First-principles data

PBE0 run on BaAg2SiS4 (space group I222, orthorhombic) finished: computed E_gap = 2.68 eV [measured: BaAg2SiS4 (tetragonal, I-42m): band gap = 2.2 eV]
DFT (PBEsol) run on HgAlSbTe (space group R3m, rhombohedral) finished: lowest optical-branch frequency at the BZ center (negative for an imaginary mode) = 27.49 cm^-1
DFT (PBEsol) run on CuHg2AlS4 (space group I-4, tetragonal) (remark: without LO-TO splitting) finished: highest phonon wavenumber at q = 0 (without LO–TO splitting) = 427 cm^-1
DFT-LDA run on 2H-SnS2 finished: V/N = 21.7 Å³ per atom
HSE06+D3 run on Mg2BrI3 (space group Pm), -3% uniaxial strain along [010] finished: longest Mg–neighbour distance in the first coordination sphere = 2.933 Å, average transverse strain = 0.683 %
rigid-ion Morse (force field) run on SrO (space group P63/mmc, hexagonal) (remark: without LO-TO splitting) finished: highest phonon wavenumber at q = 0 (without LO–TO splitting) = 412 cm^-1 [measured: SrO (Fm-3m): highest zone-centre phonon = 227 cm⁻¹ (infrared dielectric response)]
HSE06 hybrid DFT run on MgIn2ZnF6 (space group Fm-3m, cubic) finished: computed E_gap = 3.62 eV
DFT (PBEsol) run on CaYAgTe3 (space group Cmcm, orthorhombic) finished: lowest optical-branch frequency at the BZ center (negative for an imaginary mode) = 36.32 cm^-1
HSE06+BSE run on triclinic CaGe2O5, (100) in-plane biaxial strain of -1% finished: refractive index n at 589 nm with electron-hole interaction = 1.896
DFT (PBEsol) run on Sr3Sc2O5S (space group P4/mmm, tetragonal), (001) in-plane biaxial strain of +2.25% finished: lowest optical-branch frequency at the BZ center (negative for an imaginary mode) = -53.57 cm^-1, mean high-frequency relative permittivity = 4.671, mean long-wavelength refractive index = 2.161, birefringence Δn (n_e − n_o) = -0.013
SevenNet-0 (machine-learned potential) run on NaLuBi2O6 (space group R3, rhombohedral) finished: G_VRH = 36.16 GPa, aggregate Young's modulus Y (VRH) = 94.64 GPa, elastic stiffness constant C11 = 150.7 GPa, elastic stiffness constant C12 = 72.74 GPa, elastic stiffness constant C13 = 55.12 GPa, elastic stiffness constant C33 = 98.90 GPa
DFT (PBEsol) run on half-Heusler ScPtSb (space group F-43m, cubic) finished: V/N = 21.0 Å³ per atom
r²SCAN+SOC run on Zr2VCrGe2 (space group Immm, orthorhombic) (remark: doubtful) finished: electronic density of states near the Fermi level (within about 0.4 eV) = 0.434 states/eV per atom, maximum local spin moment = 2.873 Bohr magnetons, maximum absolute local orbital moment = 0.027 Bohr magnetons
r²SCAN+SOC run on Li3ClBr2 (space group Imm2, orthorhombic) finished: V/N = 23.4 Å³ per atom
BLYP run on TiGeO4 (space group Cmmm), +0.75% uniaxial strain along [001] finished: energy difference ΔE with respect to the unstrained lattice = 0.630 meV/atom, uniaxial stress (tension positive) = 2.501 GPa
r2SCAN meta-GGA run on Mg4Zn3O7 (space group I4/mmm, tetragonal) finished: mean κ_lat (T = 300 K) = 11.78 W/m·K, in-plane (⊥ c) lattice thermal conductivity at 300 K = 13.58 W/m·K, orientation-averaged phonon thermal conductivity at 300 K for isotopically pure material = 12.05 W/m·K
r²SCAN-L run on TaVGa (space group Imma, orthorhombic), (100) in-plane biaxial strain of -0.5% finished: computed E_gap = 0.00 eV
DFT (PBEsol) run on Zr4AgZn3 (space group P4/mmm, tetragonal) finished: elastic stiffness constant C33 = 137.8 GPa, elastic stiffness constant C44 = 64.27 GPa, Poisson's ratio (Voigt–Reuss–Hill average) = 0.360, polycrystalline P-wave velocity = 4.683 km/s, polycrystalline transverse sound velocity = 2.192 km/s, elastic Debye temperature θ_D = 279.0 K
HISS run on Na3Li3H4At2 (space group C222) finished: computed E_gap = 4.33 eV
DFT (PBEsol) run on KPN2 (space group Fd-3m, cubic) finished: computed E_g (direct) = 2.389 eV
r²SCAN+rVV10 run on CoPtSe4 (space group P2/m, monoclinic) finished: computed E_gap = 0.00 eV
r2SCAN meta-GGA run on SrZrAu2 (space group P4/mmm, tetragonal) finished: V/N = 23.5 Å³ per atom
MS2 run on NbW2Si6 (space group C222, orthorhombic) (remark: doubtful: it includes the strain energy of another functional's geometry) finished: formation energy per atom = -0.24 eV per atom
r2SCAN meta-GGA run on L21 TiPd2In finished: formation energy per atom = -0.63 eV per atom